- GdPd3 (Pm-3m): rVV10 heat of formation -0.86 eV per atom; vs experiment: formation enthalpy = -319 kJ/mol (powder, direct synthesis calorimetry)
- D022 VPt₃: r2SCAN+rVV10 energy of cohesion 6.34 eV per atom